DFT results

| Formula | Space group | System | Theory | Remark | Result | experiment |
|---|---|---|---|---|---|---|
| rhombohedral antimony | - | - | optB88-vdW | doubtful | average DOS within approximately ±0.2 eV of the Fermi level 0.060 states/eV per atom | - |
| rhombohedral lithium nitrate | No. 167 | under biaxial strain of +2.4% in the (0001) plane | PET-OMAD-S (machine-learned potential) | - | volume per atom 9.8 Å³ per atom | - |
| zinc blende aluminum antimonide | - | under biaxial strain of +3% in the (001) plane | GGA-PBEsol | - | volume per atom 30.0 Å³ per atom | unstrained AlSb (F-43m): volume 28.86 Å³/atom (diffraction) |
| cubic rubidium | No. 229 | (111) plane strained biaxially by +2.4%, remaining dimensions unchanged | vdW-DF-cx | - | average DOS within approximately ±0.2 eV of the Fermi level 0.750 states/eV per atom; ⟨v_F⟩ 8.295 10⁵ m/s; intraband plasma frequency ω_p (isotropic average) 4.342 eV; intraband plasma frequency ω_p (E ∥ ab) 4.347 eV; c-axis Drude plasma frequency 4.333 eV; direction-averaged resistivity scaling figure of merit (ρ_0λ) 22.66 10⁻¹⁶ Ω m² | unstrained Rb (Im-3m): plasma energy 3.65 eV (from optical plasma edge, core polarisation neglected) |